Benchmark for TlBO2 (P41)

Volume. Calculations give 16.15 Å³/atom with r2SCAN and 15.37 Å³/atom with r2SCAN+rVV10. In the lab it is 15.91 Å³/atom (diffraction).